| Compound | Symmetry | System | Theory | Work function [eV] | measured |
|---|---|---|---|---|---|
| Cu | - | (100) surface plane, terminated by Cu over Cu | r2SCAN meta-GGA | 4.56 | work function 4.65 eV (fcc, (100) face, UPS) |
| intermetallic BaNiIn | C2/m | (20-1) surface plane, terminated by Ba over In | r2SCAN meta-GGA | 1.94 | - |
| erbium zirconium antimonide ErZrSb | I4/mmm | (001) surface plane, terminated by Er over Sb | r2SCAN meta-GGA | 2.53 | - |
| marcasite FeTe2 | Pnnm | (010) surface, ending in Te over Fe | r2SCAN meta-GGA | 4.81 | - |
| intermetallic Mg3Ta2Al18 | Fd-3m | (100) surface plane, terminated by 2 Al over 4 Al (out of MgAl4) and 2 Al | r2SCAN meta-GGA | 4.30 | - |
| α-CaGe2 | - | (10-11) surface plane, terminated by Ca over Ge | r2SCAN meta-GGA | 3.40 | - |
| yttrium nickel zinc germanide Y3NiZn3Ge2 | P-62m | (0001) surface plane, terminated by Zn3Ge2 over Y3Ni | r2SCAN meta-GGA | 4.84 | - |
| BiInS2 | R-3m | (0001) surface, ending in half a plane of S over Bi | r²SCAN+rVV10 | 5.68 | - |
| lanthanum iridium germanide LaIrGe | I4_1md | (112) surface plane, terminated by Ge over La | r2SCAN meta-GGA | 3.70 | - |
| platinum zinc arsenide Pt5ZnAs | P4/mmm | (101) surface plane, terminated by half a plane of Pt over Pt and Pt | r2SCAN meta-GGA | 4.99 | - |
| ErCu4Au | F-43m | (110) surface, ending in half a plane of Cu over ErCu2Au | r2SCAN meta-GGA | 4.19 | - |
| intermetallic Co2ZnGa | I4/mmm | (001) surface plane, terminated by 2 Co over ZnGa | r2SCAN meta-GGA | 4.56 | - |